Computed values

formula & symmetry & system & functional & remark & highest optical phonon frequency at Γ [cm⁻¹] & observed \\
\hline
rhombohedral B6N5As & R32 & - & rVV10 & without LO-TO splitting & 1419 & - \\
trigonal Al2InP2As & P3m1 & sheared by +2.25% between the [1-100] and [11-20] axes & DFT-PBE & without LO-TO splitting & 410 & - \\
GaP & - & - & SevenNet-0 (machine-learned potential) & without LO-TO splitting & 287 & highest zone-centre phonon 364.2 cm⁻¹ (far-infrared ellipsometry) \\
L12 Ni3Ge & - & - & DFT-PBE & without LO-TO splitting & 279 & - \\
Cd2HfGeO6 & R3 & - & PET-OMat-S (machine-learned potential) & without LO-TO splitting & 739 & - \\
marcasite-type RuSb2 & Pnnm & biaxial ε∥ = +2%, (001) plane & DFT-r2SCAN & without LO-TO splitting & 224 & - \\
hexagonal La2SSe2 & P-6m2 & - & DFT-r2SCAN & without LO-TO splitting & 313 & - \\
Ga3ScO6 & R3 & - & GFN1-xTB (tight binding) & without LO-TO splitting & 591 & - \\